Compound	Space group	Case	Functional	Remark	Result	measured
phenacite-type MoLi2O4	-	-	MS2	-	longitudinal sound velocity 4.81 km s⁻¹; shear wave velocity 2.42 km s⁻¹; Debye characteristic temperature 337 K	-
X2-Y2SiO5	C2/c	-	r²SCAN	-	ε_∞ 3.29	electronic permittivity 3.12 (middle principal value, infrared generalized ellipsometry)
TiOBr	Pmmn	-	PBE0	in its own antiferromagnetic order	magnetic moment 0.00 μB per atom	-
mcconnellite (CrCuO2)	-	-	PBEsol, harmonic, on the crystal relaxed again in that	without LO-TO splitting	highest Γ-point phonon frequency 686 1/cm	highest zone-centre phonon 702.7 cm⁻¹ (3-layer polytype, powder, Raman)
cubic Dy2O3	-	-	rev-vdW-DF2	-	mean atomic volume 14.9 A^3/atom	volume 15.01 Å³/atom (diffraction)
Cs2HgSn3Se8	P212121	-	r²SCAN	-	calculated minimum vertical gap between the valence and conduction bands 1.55 eV	band gap 1.96 eV (orthorhombic)
YTe3	Cmcm	-	r²SCAN	-	mean atomic volume 30.9 A^3/atom	-
FeSiO3	Pbca	-	PBEsol	it relaxed far from the starting structure	mean atomic volume 11.0 A^3/atom	volume 10.94 Å³/atom (297 K, diffraction)
perovskite MnEuO3	-	-	HSE06	-	elastic stiffness constant C33 257 GPa; elastic stiffness constant C44 98.4 GPa; elastic stiffness constant C66 89.2 GPa	-
Co3Nb	P6_3mc	-	B3LYP	-	magnetic moment 1.25 μB per atom	Co3Nb (C15, Fd-3m): saturation moment per atom 0.128 μB
Mn3O4	I4_1/amd	-	optB88-vdW	in its own antiferromagnetic order	magnetic moment 0.00 μB per atom	saturation moment per atom 0.264 μB (body-centred tetragonal, 0 K)
Pb5Ge3O11	P3	-	revPBE+D3	D3 may have made this false	elastic stiffness constant C33 92.5 GPa; elastic stiffness constant C44 19.5 GPa; elastic stiffness constant C66 21.7 GPa	C33 93 GPa (298 K, ultrasonic pulse superposition), C44 22.4 GPa (298 K, ultrasonic pulse superposition), C66 21.3 GPa (298 K, ultrasonic pulse superposition)
half-Heusler CoTiSb	F-43m	-	r2SCAN+D4	-	magnetic moment 0.00 μB per atom	-
filled skutterudite Os4EuSb12	-	-	HSE06+D3	-	enthalpy of formation -0.30 eV per atom	-
Au2Er	I4/mmm	-	LDA	-	unit-cell edge length a 3.611 angstrom; c 8.775 angstrom	a = 3.665, c = 8.932 Å (CaC2 type)
L12 AlZr3	-	-	vdW-DF2	-	elastic stiffness constant C33 136 GPa; elastic stiffness constant C44 66.0 GPa; elastic stiffness constant C66 66.0 GPa	-
CoBr2	P-3m1	-	HSEsol, Reuss's bound, as under hydrostatic pressure	-	incompressibility 6 GPa	bulk modulus 24.9 GPa
Sr-åkermanite (MgSr2Si2O7)	-	on the r2SCAN structure	DD-RSH-CAM with spin-orbit coupling	-	calculated band gap 8.72 eV	optical gap 7.29 eV (powder, 10 K, host exciton peak in synchrotron VUV excitation spectrum)
WLi2O4	R-3	-	r²SCAN	-	unit-cell edge length a 14.365 angstrom; c 9.573 angstrom	a = 14.376, c = 9.616 Å (powder X-ray diffraction)
Gd2Ba3P4S16	Pbcn	-	r2SCAN+D4	in its own antiferromagnetic order	magnetic moment 0.00 μB per atom	-
BaLa2ZnO5	I4/mcm	-	r2SCAN0	-	calculated minimum vertical gap between the valence and conduction bands 6.03 eV	-
GaZrPd2	Fm-3m	-	vdW-DF2	-	enthalpy of formation -0.60 eV per atom	-
GdNi	Cmcm	-	HSE06+D3	-	mean atomic volume 19.1 A^3/atom	volume 20.66 Å³/atom (diffraction)
mullite-type Mn2BiO5	-	-	PBE	-	ε_∞ 9.83	-